Within HSE06, Rb2LiNiCl6 (space group P-3m1) is found to have a calculated band gap of 0.3 eV.

Ca5Sb2P (space group Pnma) was studied in HSE06, where its calculated band gap equals 0.8 eV.

Within G0W0@PBE, geikielite (magnesium metatitanate) (at the r2SCAN geometry) is found to have a calculated band gap of 5.7 eV. Measurements on MgTiO3 (R-3) find a band gap of 3.7 eV (298 K).

RuV3S6 (space group P6322) was studied in HSE06, where its calculated band gap equals 0.4 eV.

Within G0W0@r2SCAN, K₂CuIn₃Se₆ (space group C2/c) (lattice parameters and atomic positions from r2SCAN+rVV10) is found to have a calculated band gap of 2.1 eV.

Within GW (G0W0@r2SCAN), ZnO (zinc(II) oxide) (space group P6₃mc) is found to have a calculated band gap of 3.0 eV. Experiment gives ZnO (hexagonal) a band gap of 3.3 eV (4 K, direct).

AgZn₂GaO₄ (space group I-42m) was studied in GW (G0W0@r2SCAN), where its calculated band gap equals 2.1 eV.

TiPd3Zn (space group C2/m) was studied in r²SCAN, where its calculated band gap equals 0.0 eV.

Within G0W0@HSE06, BaCu₂GeS₄ (space group P3₁21) (at the r2SCAN geometry) is found to have a calculated band gap of 2.8 eV. Experimentally, it has a band gap of 2.49 eV (UV-vis diffuse reflectance).

BaV₂O₆·H₂O (space group P2₁2₁2₁) (at the r2SCAN geometry) was studied in G0W0@PBE, where its calculated band gap equals 5.4 eV.

Within HSE06, a randomly mixed alloy of W₀.₇₅Cr₀.₂₅Te₂ (space group P6₃/mmc) is found to have a calculated band gap of 0.6 eV.

Within revTPSS, InSb2S4Cl (space group C2/m) is found to have a calculated band gap of 1.7 eV. Experiment gives InSb2S4Cl (C2/m) a band gap of 1.8 eV (UV-vis diffuse reflectance).

La2SiO4(CO3) (space group P-1) was studied in GW (G0W0@r2SCAN), where its calculated band gap equals 7.4 eV.

Within G0W0@PBE, HoCoO₃ (holmium cobaltite) (space group Pnma) (structure optimized with r2SCAN+U) (remark: 4f levels left out) is found to have a calculated band gap of 0.9 eV.

Within HSE06, Cu₃NiO₆ (space group Cmmm) is found to have a calculated band gap of 0.0 eV.

Within G0W0@PBE, chalcopyrite copper aluminum sulfide (at the r2SCAN geometry) is found to have a calculated band gap of 3.2 eV. As measured, it has a band gap of 3.49 eV (chalcopyrite, 300 K, direct, electroreflectance).

Within G0W0@PBE, orthorhombic lanthanum scandate (space group Pnma) (at the r2SCAN geometry) is found to have a calculated band gap of 6.3 eV. In experiments on it, the band gap is 6.0 eV (onset of optical conductivity).

CuIn3P2S2 (space group P-4m2) was studied in GW (G0W0@HSE06), where its calculated band gap equals 1.2 eV.

RbPa2S5 (space group Immm) was studied in HSE06, where its calculated band gap equals 0.9 eV.

Within HSE06, Ba₃CaPt₂O₉ (space group P-3m1) is found to have a calculated band gap of 0.4 eV.

LaVO4 (space group P21/c) (on the r2SCAN structure) was studied in evGW0, where its calculated band gap equals 6.0 eV. Measurements on it find a band gap of 3.5 eV (monoclinic monazite, powder).

Rb₂MgPaS₄ (space group P2/m) was studied in HSE06, where its calculated band gap equals 1.7 eV.

Within G0W0@r2SCAN, plus r2SCAN's shift by spin-orbit coupling, stannite CZGSe (geometry optimized with HSE06) is found to have a calculated band gap of 0.7 eV. As measured, Cu2ZnGeSe4 (phase not stated) has a band gap of 1.63 eV (direct).

Within HSE06, FeCr₂Se₄ (space group C2/m) is found to have a calculated band gap of 1.3 eV.